Q: What does HSE give for orthorhombic SiP?
A: The ΔEf is -0.19 eV per atom.
Measurements on it find a formation enthalpy of -62 kJ/mol (298 K, relative to white phosphorus).

Task: estimate the HSEsol result for orthorhombic perovskite SrPbO3.
Answer: ΔEf -1.80 eV per atom
In experiments on it, the formation enthalpy is -949.4 kJ/mol (powder, 298.15 K, isoperibol solution calorimetry in 6M HCl).

Q: What does AM05 give for FeB-type HfSi in Pnma?
A: The ΔEf is -0.93 eV per atom.
In experiments on it, the formation enthalpy is -34 kcal/mol, or -0.737 eV/atom (298 K, listed as formation energy).

Q: What does HSE06+D3 give for hexagonal ThSi2 in P6/mmm?
A: The ΔEf is -0.76 eV per atom.
In experiments on it, the formation enthalpy is -174.1 kJ/mol (hexagonal, 298 K).

Task: estimate the r²SCAN result for full-Heusler Pd2MnSn.
Answer: ΔEf -0.52 eV per atom

Task: estimate the AM05 result for trigonal Mn2ZnAs2 in P-3m1.
Answer: ΔEf 0.10 eV per atom

Task: estimate the r²SCAN0 result for Eu3In2P4 in Pnnm.
Answer: ΔEf -1.07 eV per atom

Task: estimate the B3LYP result for monoclinic Tl2SnS3 in C2/m.
Answer: ΔEf -0.49 eV per atom

Q: What does BLYP give for Zn2MoO4(TeO3) in P21?
A: The ΔEf is -1.64 eV per atom.

Q: What does PET-MAD (a learned potential that was trained on r²SCAN), at its own relaxed structure and not DFT's give for berndtite (SnS2) in P-3m1?
A: The ΔEf is -0.48 eV per atom.
In experiments on it, the formation enthalpy is -153.6 kJ/mol (298 K).

Task: estimate the HSEsol result for cubic BSb.
Answer: ΔEf 0.29 eV per atom

Task: estimate the rVV10 result for tetragonal CeCu2Si2 in I4/mmm.
Answer: ΔEf -0.51 eV per atom

Task: estimate the r²SCAN result for monoclinic Ca2Ta2O7 in C2.
Answer: ΔEf -3.31 eV per atom

Task: estimate the r²SCAN+rVV10 result for hexagonal Hf5Sn3 in P6_3/mcm.
Answer: ΔEf -0.47 eV per atom

Q: What does r²SCAN+D3 give for phenacite-type Zn2GeO4?
A: The ΔEf is -1.75 eV per atom.

Task: estimate the HSEsol result for spherocobaltite (CoCO3).
Answer: ΔEf -1.57 eV per atom
When it is measured, the formation enthalpy is -722.7 kJ/mol (powder, 298 K, tabulated standard enthalpy of formation).

Task: estimate the GGA-PBE result for rock-salt BaO in Fm-3m.
Answer: ΔEf -2.52 eV per atom
Measurements on BaO (Fm-3m) find a formation enthalpy of -553.5 kJ/mol, or -2.868 eV/atom.

Task: estimate the RPBE result for sulvanite Cu3VS4 in P-43m.
Answer: ΔEf -0.59 eV per atom

Q: What does optB88-vdW give for vacancy-ordered layered perovskite Cs3Bi2Br9?
A: The ΔEf is -1.32 eV per atom.

Q: What does revPBE give for CsCl-type TlI in Pm-3m?
A: The ΔEf is -0.64 eV per atom.
When TlI (Cmcm) is measured, the formation enthalpy is -29.6 kcal/mol (single crystal, 298 K).

Task: estimate the GGA-PBEsol result for Sc2Co in I4/mcm.
Answer: ΔEf -0.26 eV per atom
In experiments on it, the formation enthalpy is -80.09 kJ/mol (powder, direct synthesis calorimetry).

Task: estimate the BEEF-vdW, with its ensemble's spread result for 3R-ZrCl2 in R3m.
Answer: ΔEf -1.76 eV per atom
In the lab, ZrCl2 (phase not stated) shows a formation enthalpy of -120 kcal/mol (single crystal, 298.15 K).

Task: estimate the vdW-DF2 result for langasite-type Ca3Ga3TaSi2O14.
Answer: ΔEf -2.88 eV per atom

Q: What does r²SCAN0 give for h-HoMnO3?
A: The ΔEf is -3.09 eV per atom.

Q: What does HSE06, corrected for spin-orbit coupling give for half-Heusler MnNiSb in F-43m?
A: The ΔEf is -0.44 eV per atom.

Q: What does r²SCAN+D3 give for CaGa2O4 in Pna21?
A: The ΔEf is -2.49 eV per atom.

Task: estimate the GGA-PBEsol result for monoclinic Ca4GdO(BO3)3 in Cm.
Answer: ΔEf -3.04 eV per atom

Task: estimate the r²SCAN+D4 result for rock-salt LaP in Fm-3m.
Answer: ΔEf -1.83 eV per atom
Experiment gives it a formation enthalpy of -72.2 kcal/mol, or -1.57 eV/atom (NaCl type).

Q: What does PBE+D3 give for monoclinic Na2Ti3O7 in P2_1/m?
A: The ΔEf is -2.80 eV per atom.
In experiments on it, the formation enthalpy is -3489.5 kJ/mol (298 K).

Task: estimate the MS2 result for chalcopyrite CuAlS2.
Answer: ΔEf -0.86 eV per atom

Q: What does DFT-LDA give for spinel ZnGa2O4 in Fd-3m?
A: The ΔEf is -2.10 eV per atom.

Q: What does vdW-DF2 give for NaSi3BO8 in P-1?
A: The ΔEf is -2.79 eV per atom.